Simulation summary

Compound; Symmetry; System; Functional; Remark; Highest optical phonon frequency at Γ [cm^-1]; experiment
TiO2-II; -; -; GFN1-xTB (tight binding); without LO-TO splitting; 706; TiO2 (rutile, P42/mnm): highest zone-centre phonon 826 cm⁻¹ (Raman)
WN; P63/mmc, hexagonal; -; GGA-PBEsol; without LO-TO splitting; 610; -
ordered Ga0.5Al0.5As0.5Sb0.5; R3m, rhombohedral; -; rev-vdW-DF2; without LO-TO splitting; 345; -
ordered Mg0.5Cd0.5F2; Cmmm, orthorhombic; (010)-plane biaxial strain: +1.5%; PET-OMAD-S (machine-learned potential); without LO-TO splitting; 468; -